Calculated properties

DFT (PBEsol) gives CuKSe [P4/nmm] (remark: doubtful: the gap is so narrow that the bands may be inverted) a directionally averaged hole effective mass (harmonic mean) of 0.228 m0.

HSE06 hybrid DFT gives Dy3Li3Si2Ge [P-62m] (on the lattice of Dy3Ag3Si2Ge) a net magnetization of 1.7 μ_B/atom.

DFT (PBEsol) gives Mg$_{2}$SrP$_{2}$O$_{8}$ [P$\bar{3}$] (remark: doubtful) a directionally averaged hole effective mass (harmonic mean) of 4.523 m0.

DFT (PBEsol) predicts that Hf5Mo4 [P-3m1] has an elastic tensor component C$_{33}$ of 243.3 GPa, an elastic tensor component C$_{44}$ of 49.83 GPa, a Poisson's ratio from the Hill-averaged bulk and shear moduli of 0.345, a longitudinal wave velocity of the polycrystalline aggregate of 4.184 km s⁻¹, a polycrystalline transverse sound velocity of 2.035 km s⁻¹ and a θ$_{D}$^el of 258.6 K.

MACE-MPA-0 (machine-learned potential) gives Ni2PtCu4Al3 [P3m1] a compression modulus of 118 GPa.

LAK predicts that PbInPt [P4/nmm] (remark: doubtful: it includes the strain energy of another functional's geometry) has an E$_{form}$ of -0.4 eV per atom.

DFT (PBEsol) gives A15 V$_{3}$Ge (uniaxially strained by -1.5% along [110]) an electronic density of states near the Fermi level (within about 0.2 eV) of 1.488 states/eV per atom, a strain energy per atom of 0.652 meV atom⁻¹ and a stress along the uniaxial loading direction (positive for tension) of -1.798 GPa.

DFT-LDA predicts that C$_{12}$H$_{16}$CdN$_{2}$S$_{8}$ [C2/m] ((010) in-plane biaxial strain of +1.6%, no out-of-plane cell relaxation) has a computed direct band gap of 1.278 eV.

r2SCAN meta-GGA predicts that RhKS$_{2}$ [R3m] has a θ$_{D}$^el of 365.2 K.

DFT (PBEsol) predicts that Al$_{3}$MnNi$_{2}$Y$_{3}$ [P$\bar{6}$2m] ((0001) in-plane biaxial strain of -2.25%) has an a of 6.762 Å, a c of 4.041 Å, a crystallographic density D$_{x}$ of 5.396 g/cm³, a mean distance to the closest neighbouring atom of 2.684 Å, a shortest center-to-vertex distance in the Mn coordination polyhedron of 2.599 Å and a distance from Mn to its farthest first-shell neighbor of 2.840 Å.

r2SCAN meta-GGA gives dolomite-type Mg$_{0.5}$Cd$_{0.5}$CO$_{3}$ [R$\bar{3}$] (uniaxially strained by -3% along [11$\bar{2}$0]) an average volume per atom of 10 Å^3/atom. Measurements on unstrained Mg0.5Cd0.5CO3 (R-3) find a volume of 10.30 Å³/atom (diffraction).

SCAN+rVV10 predicts that NiPdHf$_{2}$Si$_{4}$ [Pm] has an E$_{form}$ of -0.4 eV per atom.

r2SCAN+D3(BJ) gives C16H22Se8 [P-1] a compression modulus of 8 GPa.

HSE06 hybrid DFT predicts that Ir$_{8}$Fe [I4/mmm] ((001) in-plane biaxial strain of +3%, no out-of-plane cell relaxation) has an electronic density of states near the Fermi level (within about 0.2 eV) of 0.708 states/eV per atom, a spin polarization near the Fermi level of 18.97 % and a maximum local spin moment of 3.702 Bohr magnetons.

evGW0@PBEsol gives PbZnOTe [P63mc] a computed direct band gap of 2.510 eV.

vdW-DF2 predicts that NiPSiO [Pmc2$_{1}$] (remark: doubtful: it includes the strain energy of another functional's geometry) has an E$_{form}$ of -1.0 eV per atom.

DFT-LDA gives AgSr$_{5}$ [P4/mmm] an electronic density of states near the Fermi level (within about 0.2 eV) of 0.760 states/eV per atom.

DFT-LDA gives CoRu$_{2}$Nb [Pmm2] an electronic density of states near the Fermi level (within about 0.2 eV) of 1.126 states/eV per atom.

r2SCAN meta-GGA predicts that Lu3ScGe4 [Cm] has an electronic density of states near the Fermi level (within about 0.2 eV) of 0.414 states/eV per atom.

r2SCAN meta-GGA gives CrFe5Al2 [I4/mmm] (remark: doubtful: it relaxed to a cell whose proportions differ from the given one's by over 8%) an E$_{form}$ of 0.0 eV per atom.

r2SCAN meta-GGA predicts that Cu$_{3}$MoSe$_{4}$ [P$\bar{4}$3m] has an elastic tensor component C$_{44}$ of 19.09 GPa, a Poisson's ratio from the Hill-averaged bulk and shear moduli of 0.334, a longitudinal wave velocity of the polycrystalline aggregate of 3.086 km s⁻¹, a polycrystalline transverse sound velocity of 1.542 km s⁻¹ and a θ$_{D}$^el of 183.7 K.

HSE06 hybrid DFT predicts that In$_{2}$SrBa$_{2}$As$_{4}$ [C2/m] ((001) in-plane biaxial strain of +0.8%) has a distance from In to its farthest first-shell neighbor of 2.849 Å and an out-of-plane strain ε$_{⊥}$ for the (001) orientation of -0.472 %.

PBEsol+SOC predicts that CaCu3SiGe3O12 [R-3] has a computed energy gap of 0.9 eV.

DFT (PBEsol) predicts that Cr4Cu2CN [Pmm2] (-0.75% uniaxial strain along [001]) has a distance from C to its farthest first-shell neighbor of 1.968 Å and an average Poisson strain of 0.152 %.